Computed values

Calculations on monoclinic Na2NiPdF6 (space group P2_1/c) with r2SCAN+U yield an E_form of -2.32 eV/atom.

Calculations on orthorhombic Na2BaCdP2 (space group Pmc2_1) with r2SCAN+rVV10 yield a calculated direct gap Eg^dir of 0.59 eV.

With PBEsol against the same mixture, we obtain for orthorhombic LaMgAl (space group Imma) (compare: mixture) an energy above the competing phase assemblage at the GGA-PBEsol level of 12 meV/atom.

Calculations on rhombohedral CsKSn2O3 (space group R32) with HSE06 yield a calculated direct gap Eg^dir of 1.84 eV.

Calculations on orthorhombic Ba2Sn (space group Pnma) with r2SCAN+rVV10 yield a magnetic moment of 0.00 μ_B/atom.

Calculations on LiCo3O5 (space group P-1) with r2SCAN+U yield a volume per atom of 8.9 Å^3/atom.

With HSE06, we obtain for tetragonal NaBiV2O6 (space group P4mm) a calculated band gap of 3.04 eV.

Calculations on monoclinic Ti2Ge3O10 (space group Cm) with PBEsol yield a calculated band gap of 1.59 eV.

Calculations on orthorhombic BeGeN2 (space group Pna2_1) with r²SCAN yield a ρ of 4.86 g cm⁻³ and a crystal binding energy relative to isolated atoms of 5.04 eV/atom.

Calculations on rhombohedral Ba2Lu2Be2O7 (space group R-3m) with PBE yield a magnetic moment of 0.00 μ_B/atom.

Calculations on rhombohedral Pa (protactinium) (space group R-3m) with optB86b-vdW yield a volume per atom of 24.6 Å^3/atom. In experiments on Pa (I4/mmm), the volume is 24.94 Å³/atom (diffraction).

Calculations on cubic Rb2NaCuCl6 (space group Fm-3m) with r2SCAN+rVV10 yield a ρ of 3.10 g cm⁻³, an energy above the convex hull of competing phases of 24 meV/atom and a crystal binding energy relative to isolated atoms of 3.10 eV/atom.

With r²SCAN, we obtain for monoclinic MnFeB (space group C2/m) a magnetic moment of 0.00 μ_B/atom.

Calculations on Li2MnP (space group P4/nmm) with r²SCAN yield a magnetic moment of 0.00 μ_B/atom.

Calculations on tetragonal MnF2 (manganese difluoride) (space group P4_2/nmc) with r2SCAN+U yield a volume per atom of 11.7 Å^3/atom. Experimentally, MnF2 (P42/mnm) has a volume of 13.11 Å³/atom (diffraction).

Calculations on tetragonal NdThGeP (space group I4_1md) with r2SCAN+rVV10 (remark: 4f moments left out) yield a magnetic moment of 0.00 μ_B/atom.